{"compound": "ordered PbZr0.5Ti0.5O3", "space_group": "I4mm, #107", "system": "+0.5% uniaxial deformation along [001]", "method": "DFT-PBE", "volume [Å³/atom]": 14.1}
{"compound": "aluminum hydride", "space_group": "R-3c, #167", "system": "P = 1.5 GPa", "method": "DFT-PBE", "lattice constant a [Å]": 4.378, "lattice constant c [Å]": 11.76, "density [g/cm³]": 1.531, "mean distance to the nearest neighbour [Å]": 1.716, "shortest distance from Al to its first shell of neighbours [Å]": 1.716, "longest distance from Al to its first shell of neighbours [Å]": 1.716, "measured": "AlH3 (R-3c) at ambient pressure: a = 4.449, c = 11.804 Å (powder), density = 1.48 g/cm³"}
{"compound": "Si2CN4", "space_group": "Aea2", "system": "-1.2% biaxial strain in the (001) plane", "method": "PW91", "energy relative to the unstrained cell [meV/atom]": 3.126, "mean in-plane stress, positive in tension [GPa]": -2.912}
{"compound": "Co4Fe3Ni", "space_group": "Amm2, #38", "method": "revPBE", "net moment [μB/atom]": 1.81}
{"compound": "cesium chloride", "space_group": "P63/mmc, #194", "method": "HSE06@PBE", "theoretical band gap [eV]": 5.75, "measured": "CsCl (Pm-3m): band gap = 8.2 eV"}
{"compound": "MgCd3O4", "space_group": "P3m1", "system": "+1% uniaxial strain along [0001], other dimensions held", "method": "DFT-PBE", "theoretical smallest direct gap [eV]": 0.179}
{"compound": "α-potassium bifluoride", "space_group": "I4/mcm, #140", "system": "+1.5% uniaxial deformation along [110]", "method": "DFT-PBEsol", "volume [Å³/atom]": 13.4, "measured": "unstrained KHF2 (I4/mcm): volume = 13.68 Å³/atom (diffraction)"}
{"compound": "HfTiGe2O8", "space_group": "Pm", "method": "DFT-PBEsol", "remark": "doubtful", "hole mass (harmonic mean over directions) [m_e]": 3.247}
{"compound": "BAl3Sb2As2", "space_group": "Amm2", "method": "MACE-MPA-0 (machine-learned potential)", "shear modulus (Hill average) [GPa]": 26.21, "Young's modulus (Hill average) [GPa]": 68.90, "Poisson's ratio (Hill average)": 0.314, "Vickers hardness (empirical estimate) [GPa]": 3.958, "longitudinal speed of sound in a polycrystal [km/s]": 4.752, "transverse speed of sound in a polycrystal [km/s]": 2.473}
{"compound": "Hg2PdZn", "space_group": "Pmm2, #25", "system": "-3% equibiaxial strain in (001)", "method": "DFT-PBEsol", "volume [Å³/atom]": 17.2}
{"compound": "Ba2O6SnTi", "space_group": "Fm-3m, #225", "method": "DFT-PBEsol", "theoretical band gap [eV]": 2.98}
{"compound": "ordered AlP0.75As0.25", "space_group": "P-4m2, #115", "system": "+0.75% equibiaxial strain in (001)", "method": "DFT-PBE", "strain normal to the (001) plane [%]": -0.735}
{"compound": "CoGePdSi", "space_group": "Pm, #6", "method": "DFT-PBE", "density of states within about 0.2 eV of the Fermi level [states/eV per atom]": 0.320}
{"compound": "AuIn2Sn2", "space_group": "I4mm", "method": "DFT-PBEsol", "lowest optical phonon at the zone centre (negative if imaginary) [cm⁻¹]": 23.58}
{"compound": "Sn2Te3Zn", "space_group": "P-3m1, #164", "method": "DFT-PBE", "volume [Å³/atom]": 29.7}
{"compound": "Rb2KNiF5", "space_group": "P4/mbm", "method": "PBE+U", "largest spin moment on one atom [μB]": 1.780}
{"compound": "InN4Sc2Y", "space_group": "I-4m2, #119", "method": "DFT-PBEsol", "theoretical smallest direct gap [eV]": 0.685}
{"compound": "MnFe3Ni4", "space_group": "P2/m", "system": "-1.5% biaxial strain in the (001) plane", "method": "DFT-PBEsol", "density of states within about 0.2 eV of the Fermi level [states/eV per atom]": 0.952, "spin polarisation near the Fermi level [%]": 20.47, "largest spin moment on one atom [μB]": 2.449, "mean in-plane stress, positive in tension [GPa]": -7.016}
{"compound": "InAl5", "space_group": "P2/m", "system": "-1.2% uniaxial strain along [001]", "method": "DFT-PBE", "remark": "doubtful", "density of states within about 0.2 eV of the Fermi level [states/eV per atom]": 0.370, "energy relative to the unstrained cell [meV/atom]": 0.940}
{"compound": "AgBrClLi", "space_group": "P3m1, #156", "system": "biaxially strained by +3% in the (10-10) plane, cell otherwise fixed", "method": "DFT-PBE", "mean distance to the nearest neighbour [Å]": 2.583, "shortest distance from Li to its first shell of neighbours [Å]": 2.520, "longest distance from Li to its first shell of neighbours [Å]": 2.667}
{"compound": "ordered Sn0.25Ge0.25Si0.5O2", "space_group": "Imm2, #44", "system": "biaxially strained by +2% in the (010) plane, cell otherwise fixed", "method": "DFT-PBEsol", "remark": "doubtful", "hole mass (harmonic mean over directions) [m_e]": 1.401}
{"compound": "calcium carbide-II", "space_group": "C2/c, #15", "method": "DFT-PBEsol", "shortest distance from Ca to another atom [Å]": 2.541}
{"compound": "Cd6Se5Te", "space_group": "R3", "system": "+3% uniaxial strain along [0001]", "method": "DFT-PBEsol", "hole mass (harmonic mean over directions) [m_e]": 0.136, "energy relative to the unstrained cell [meV/atom]": 4.640, "uniaxial stress, positive in tension [GPa]": 1.824}
{"compound": "Cr3FeIn4O8", "space_group": "R-3m, #166", "method": "DFT-r2SCAN", "net moment [μB/atom]": 0.25}